Computed values

With LDA, we obtain for MnB₂ (space group P6/mmm) (-1.6% biaxial strain in the (0001) plane) a density of states within about 0.4 eV of the Fermi level of 0.340 states/eV per atom and a largest spin moment on one atom of 1.930 μB. Measurements on unstrained MnB2 (P6/mmm) find an ordered moment of 2.6 μB (for Mn, by neutron diffraction).
With SCAN, we obtain for RuCo2NiSi8 (space group Pmmm) a density of states within about 0.4 eV of the Fermi level of 0.322 states/eV per atom.
Calculations on Sn₄Ge₃Si₅ (space group Cm) with LDA yield a density of states within about 0.4 eV of the Fermi level of 0.062 states/eV per atom.
Calculations on Si₈C₇Ge (space group Pm) (+0.75% uniaxial strain along [010]) with PBEsol yield a density of states within about 0.4 eV of the Fermi level of 0.081 states/eV per atom, an energy relative to the unstrained cell of 0.679 meV/atom and a uniaxial stress, positive in tension of 2.578 GPa.
With LDA, we obtain for Bi₄SeS (space group P3̄m1) a density of states within about 0.4 eV of the Fermi level of 0.425 states/eV per atom.
Calculations on Mo₂WTaSi₈ (space group Pmmm) (+1.5% biaxial strain in the (100) plane) with LDA (VWN) yield a density of states within about 0.4 eV of the Fermi level of 0.222 states/eV per atom.
Calculations on Sn₂PdAu (space group P3̄1m) with PBEsol (remark: doubtful) yield a density of states within about 0.4 eV of the Fermi level of 0.364 states/eV per atom.
With r2SCAN+D3(BJ), we obtain for Sn₂CuAu (space group P3m1) (-1.2% biaxial strain in the (0001) plane) a density of states within about 0.4 eV of the Fermi level of 0.312 states/eV per atom.
With r2SCAN, we obtain for Ti2HfO5 (space group Cm) (+2.4% biaxial strain in the (001) plane, other dimensions held) a density of states within about 0.4 eV of the Fermi level of 0.413 states/eV per atom, an energy relative to the unstrained cell of 17.76 meV/atom and a mean in-plane stress, positive in tension of 9.344 GPa.
Calculations on Ta5V2C6Si (space group R3m) with vdW-DF-C09 yield a density of states within about 0.4 eV of the Fermi level of 0.464 states/eV per atom.
Calculations on normal spinel Ga₂CuO₄ with vdW-DF-cx (remark: not the ground state; doubtful) yield a density of states within about 0.4 eV of the Fermi level of 0.494 states/eV per atom.
With PBE, we obtain for ScBAs₂ (space group Cm) a density of states within about 0.4 eV of the Fermi level of 0.256 states/eV per atom.